Calculated properties

[r2SCAN-L] cubic Pd3In (Pm-3m): calculated band gap = 0.00 eV
[DD-r2SCANH] monoclinic ordered InSe0.5S0.5 (Cm): calculated band gap = 1.96 eV
[PBEsol] K2CaTiSe4 (P2/m) (remark: doubtful: the gap is so narrow that the bands may be crossed or inverted): calculated band gap = 0.05 eV
[HISS+SOC] Sc6TeSe (Amm2): calculated band gap = 0.00 eV
[PBEsol] tetragonal Ti5Rh4Co (P4/mmm): calculated band gap = 0.00 eV
[HSE06] rhombohedral TiInBr6 (R-3): calculated band gap = 0.00 eV
[r²SCAN] UCoP2 (P4/nmm), +1% uniaxial strain along [001]: calculated band gap = 0.00 eV
[LMBJ] orthorhombic K2PdF3Cl (Amm2): calculated band gap = 2.63 eV
[HSE06] monoclinic SnS2O8 (C2/m), at 1 GPa: calculated band gap = 4.85 eV
[GW (G0W0 from r2SCAN)] orthorhombic ordered Ga0.6Al0.4P0.8Sb0.2 (Imm2), +3% biaxial strain in the (001) plane: calculated band gap = 1.56 eV
[PBEsol] tetragonal Co4Fe2PtNi3 (P4mm): calculated band gap = 0.00 eV
[HSE06] trigonal Nb4V2Mo3 (P-3m1), +2% biaxial strain in the (0001) plane: calculated band gap = 0.00 eV
[LDA] CdO (Fm-3m), +2.25% uniaxial strain along [001]: calculated band gap = 0.00 eV [observed: unstrained CdO (Fm-3m): optical gap 2.3 eV]
[evGW0@PBEsol] monoclinic BaPd2S4 (P2_1/m), -1.6% biaxial strain in the (001) plane: calculated band gap = 1.55 eV
[MS-PBEl] Ca2Al2Te5 (P-3m1): calculated band gap = 0.80 eV
[MN12-SX] tetragonal VNbO5 (P4/nmm), +1.5% uniaxial strain along [100], other dimensions held: calculated band gap = 3.05 eV
[mBEEF] orthorhombic MoFeGa (Imm2), spins up-up-down: calculated band gap = 0.00 eV
[PBEsol+DMFT] orthorhombic BaSrCuO2F2 (Cmcm): calculated band gap = 0.00 eV
[revM06] C2H5NO2 (P21), at 4 GPa: calculated band gap = 9.08 eV
[HSE06] tetragonal CoPtMn2 (I-4m2): calculated band gap = 0.00 eV
[HSE06] tetragonal TiMo4Ge3 (I4/mmm): calculated band gap = 0.00 eV
[r2SCAN0] orthorhombic ZnSnP14 (Pnma), +3% uniaxial strain along [010], other dimensions held: calculated band gap = 2.74 eV [observed: unstrained ZnSnP14 (Pnma): band gap 1.6 eV]
[r2SCAN+rVV10] Ba4Pd (Pm-3m): calculated band gap = 0.00 eV
[LDA] rhombohedral LaY2B6 (R-3m), +2% biaxial strain in the (0001) plane: calculated band gap = 0.00 eV
[HSE06] rhombohedral Ca2AlBiO6 (R3): calculated band gap = 2.93 eV
[DD-r2SCANH] rhombohedral NaSc2SbO6 (R3), on the lattice of NaSc2BiO6: calculated band gap = 5.85 eV
[PBEsol+DMFT] monoclinic CoPt2Ni8 (C2/m), -1% biaxial strain in the (010) plane: calculated band gap = 0.00 eV
[rSCAN] cubic CoPO (P2_13): calculated band gap = 1.74 eV
[optB88-vdW] CsCl-type IrAl, -0.75% biaxial strain in the (111) plane: calculated band gap = 0.00 eV
[HSE06] YScCO (P63mc), on the lattice of YAlCO: calculated band gap = 2.55 eV
[HSE06] triclinic ordered TaGaOBr0.5Cl3.5 (P1): calculated band gap = 2.50 eV
[HSE06] SrNiP6 (C2/m), on the lattice of SrPdP6: calculated band gap = 0.41 eV